Computed values

SevenNet-l3i5 (machine-learned potential) run on CIn2N2O2 (P-3m1) finished: mean atomic volume = 13 A^3/atom
DFT (r2SCAN) run on Al6TaW2 (C222) finished: mean atomic volume = 16 A^3/atom
BLYP+D3(BJ) run on Cs2NaP (P6_3/mmc) finished: mean atomic volume = 37 A^3/atom
DFT (PBEsol) run on CdCoFe14 (Cmmm), +1.2% (001) biaxial strain finished: mean density of states in a window of roughly ±0.4 eV centred on EF = 0.931 states/eV per atom, spin polarisation in the vicinity of the Fermi level = 6.98 %, maximum spin magnetic moment on a single atom = 2.408 μB, mean in-plane stress σ∥ (positive = tensile) = 3.697 GPa
rSCAN run on Cs2CdClI3 (Immm) finished: formation energy per atom = -1.5 eV atom⁻¹
r2SCAN+D3(BJ) run on Cl6NS2Sb (Immm), at 4 GPa finished: mean atomic volume = 22 A^3/atom; vs measured: Cl6NS2Sb (Immm) at ambient pressure: volume = 26.22 Å³/atom (diffraction)
DFT (PBEsol) run on Sr2PbO4-type Cd2O4Sn finished: mean atomic volume = 13 A^3/atom; vs measured: volume = 12.51 Å³/atom (diffraction)
DFT (r2SCAN) run on Ge2LaMnPt (I-4m2) finished: mean density of states in a window of roughly ±0.4 eV centred on EF = 0.381 states/eV per atom, maximum spin magnetic moment on a single atom = 3.934 μB
SCAN+rVV10 run on BPt4 (R-3m) finished: mean density of states in a window of roughly ±0.2 eV centred on EF = 0.608 states/eV per atom
hybrid DFT (HSE06) run on Ge2N4Si (I-42d), +2% uniaxial deformation along [001] finished: mean lateral strain ε_lat = -0.710 %
RPA@PBEsol run on Al5Co (P-62m) (remark: doubtful: it includes the strain energy of another functional's geometry) finished: formation energy per atom = -0.1 eV atom⁻¹
LAK run on Ca3Cl2Cu2O4 (I4/mmm), +2% (100) biaxial strain finished: mean density of states in a window of roughly ±0.4 eV centred on EF = 0.144 states/eV per atom
DFT (PBEsol) run on Cd5Mg2Se7 (R3m) finished: computed minimum direct band gap = 0.800 eV
optB88-vdW run on CoAlCl6 (C2/c) (remark: doubtful) finished: orientationally averaged effective hole mass (harmonic average) = 8.206 mₑ
hybrid DFT (HSE06) run on Sb2AlNAs2 (P-3m1) finished: computed band gap = 0.0 eV
DFT (PBEsol) run on Cu2Sb-type AlGeMn (P4/nmm) finished: magnetic moment per atom = 0.6 μB/atom; vs measured: saturation moment per atom = 0.567 μB (Cu2Sb type, spontaneous moment)
PBEsol+DMFT run on WFe3Ni4 (I4/mmm), at 4 GPa finished: computed band gap = 0.0 eV
r2SCAN+D3(BJ) run on ScSiTe3 (R-3) finished: conduction-band effective mass = 0.69 mₑ
TM run on CrFeIr2 (Pmmm) (remark: doubtful: it relaxed to a cell whose proportions differ from the given one's by over 8%) finished: mean density of states in a window of roughly ±0.2 eV centred on EF = 0.890 states/eV per atom, average band velocity magnitude at EF = 3.464 10⁵ m/s, spin polarisation in the vicinity of the Fermi level = -9.44 %, maximum spin magnetic moment on a single atom = 2.640 μB
DFT (r2SCAN) run on CoGaRuTa (P-42m) finished: magnetic moment per atom = 0.3 μB/atom
TM run on Li3O4U (I4/mmm) (remark: doubtful) finished: conduction-band effective mass = 1.65 mₑ
DFT (PBEsol) run on AlIn4P2Sb3 (Imm2) finished: elastic Debye temperature θD = 236.3 K
hybrid DFT (HSE06) run on In4Lu (P2_1/m) finished: mean density of states in a window of roughly ±0.2 eV centred on EF = 0.380 states/eV per atom
DFT (r2SCAN) run on CaCrRh2 (P4/mmm) finished: longitudinal sound velocity vl (polycrystalline) = 4.856 km s⁻¹, polycrystalline transverse sound velocity = 2.488 km s⁻¹, elastic Debye temperature θD = 326.3 K
PBEsol+SOC run on CaNiO2 (P4/mmm) finished: maximum spin magnetic moment on a single atom = 1.322 μB, largest absolute orbital contribution to an atom's magnetic moment = 0.166 μB
MACE-MPA-0 (machine-learned potential) run on AgCoTi4 (P4/mmm) finished: formation energy per atom = -0.2 eV atom⁻¹
DFT (PBEsol) run on V5CoSi2 (P-4m2) finished: mean atomic volume = 12 A^3/atom
r2SCANh run on LiSbSe4Zn2 (I-42m) finished: computed minimum direct band gap = 1.955 eV
HSE06+D3(BJ) run on C2F2O4Xe (C2/m), -4.5% (100) biaxial strain (remark: doubtful) finished: orientationally averaged effective hole mass (harmonic average) = 4.635 mₑ
DFT (r2SCAN) run on Ga2SSe2 (Cc) finished: formation energy per atom = -0.7 eV atom⁻¹
DFT (PBEsol) run on HfScIr2 (P42/mmc), +2.4% uniaxial strain along [100] (remark: doubtful: the cells may differ in a second way, such as a distortion that only some of them made, so their differences needn't come from the stated change) finished: mean density of states in a window of roughly ±0.4 eV centred on EF = 0.569 states/eV per atom
hybrid DFT (HSE06) run on AlLaO6ScY (R3), -1.5% uniaxial deformation along [11-20] finished: computed minimum direct band gap = 6.152 eV